First-principles data

| Crystal | Symmetry | Case | expt. | Functional | Remark | Result |
|---|---|---|---|---|---|---|
| tetragonal Al5WCo4 | P4/mmm | - | - | DFT (PBEsol) | - | elastic modulus C33 199.6 GPa; elastic modulus C44 136.7 GPa; Poisson's ratio from the Hill-averaged bulk and shear moduli 0.307; polycrystalline longitudinal sound velocity 6.334 km s⁻¹; transverse elastic wave velocity in the polycrystal 3.343 km s⁻¹; Debye temperature from elastic constants 485.7 K |
| tetragonal Pb3Cd2S5 | I4/mmm | -0.75% equibiaxial strain in (100) | - | r²SCAN+rVV10 | - | cell volume per atom 24 Å³ per atom |
| tetragonal AgNi2VS4 | P-42m | -1% equibiaxial strain in (001) | - | DFT (PBEsol) | - | cell volume per atom 19 Å³ per atom |
| rhombohedral carbonyl sulphide (COS) | R3m | under 2 GPa | COS (R3m): highest zone-centre phonon 2004 cm⁻¹ (film, 65 K, infrared transmission at normal incidence) | DFT-LDA | without LO-TO splitting | highest optical phonon frequency at Γ 2037 cm^-1 |
| In2ZnSiO4 | C2/m | +3% biaxial strain in the (001) plane | - | WC | - | electronic density of states near the Fermi level (within about 0.2 eV) 0.045 states/eV per atom |
| orthorhombic Pb2ZnS2Se | Cmc21 | - | - | DFT-LDA | - | conduction-band effective mass 0.37 m_e |
| monoclinic Sr2CoN2O8 | C2/m | - | - | PBEsol+DMFT | - | long-time d-shell moment in the paramagnet (maximum over sites) 2.870 Bohr magnetons; maximum instantaneous local moment of a d shell 2.899 Bohr magnetons |
| tetragonal MgAg2SnS4 | P-42m | - | - | DFT-LDA | - | cell volume per atom 23 Å³ per atom |
| In4Se3 | Pnnm | - | - | PET-MAD-S 1.6 (machine-learned potential) | - | cell volume per atom 28 Å³ per atom |
| monoclinic BeCdHgS3 | Cm | - | - | r2SCAN meta-GGA | - | cell volume per atom 21 Å³ per atom |
| Ga2SeTe2 | R3m | - | - | r²SCAN+rVV10 | - | cell volume per atom 26 Å³ per atom |
| rhombohedral AlInS2 | R-3m | - | - | PET-MAD-S 1.6 (machine-learned potential) | - | compression modulus 65 GPa |